{"formula": "Cu3VTe4", "sg": "P-42m", "xc": "r²SCAN+rVV10", "E_f [eV per atom]": -0.22}
{"formula": "cubic PbTiO3", "sg": "Pm-3m", "xc": "r²SCAN+rVV10", "magnetic moment per atom [μB/atom]": 0.00}
{"formula": "tetragonal ZrSiTe", "sg": "P4/nmm, tetragonal", "lab value": "volume = 21.66 Å³/atom (295 K, diffraction)", "xc": "DFT-PBEsol", "atomic volume [Å^3/atom]": 20.8}
{"formula": "Tl3CdBr2Cl3", "sg": "C2/m", "xc": "DFT-r2SCAN", "r2SCAN electronic dielectric constant": 4.54}
{"formula": "monoclinic GdBi₇In₈S₂₄ (4 0 1)", "sg": "Cm, monoclinic", "xc": "DFT-r2SCAN", "surface formation energy [J m-2]": 0.30}
{"formula": "rhombohedral Zr₉Ta₇N₂₄ (0001)", "sg": "R-3, rhombohedral", "xc": "DFT-r2SCAN", "electron work function [eV]": 5.55}
{"formula": "delafossite AgScO2", "sg": "R-3m", "case": "neutral O vacancy", "xc": "DFT-r2SCAN", "vacancy-induced change in total magnetic moment [μB]": 0.00}
{"formula": "SnB2O4", "sg": "Ama2", "xc": "DFT-r2SCAN", "magnetic moment per atom [μB/atom]": 0.00}
{"formula": "tetragonal BaYHO₂", "sg": "P4/mmm, tetragonal", "xc": "DFT-r2SCAN", "density [g cm⁻³]": 5.25, "E_compound − E_competing phases [meV atom⁻¹]": 107, "cohesion energy [eV per atom]": 5.43}
{"formula": "monoclinic Pt₈CuAg₁₃Au₂ (0 1 0)", "sg": "Cm, monoclinic", "xc": "DFT-r2SCAN", "surface formation energy [J m-2]": 1.12}
{"formula": "HfGeS", "sg": "P4/nmm", "lab value": "density = 9.09 g/cm³ (tetragonal, X-ray density)", "xc": "r²SCAN+rVV10", "density [g cm⁻³]": 9.11, "E_compound − E_competing phases [meV atom⁻¹]": -63, "cohesion energy [eV per atom]": 5.84, "DOS at EF [per eV per atom]": 0.13}
{"formula": "orthorhombic RbBaHfTaO₆", "sg": "Cmcm, orthorhombic", "xc": "DFT-HSE06", "calculated electronic band gap [eV]": 3.38}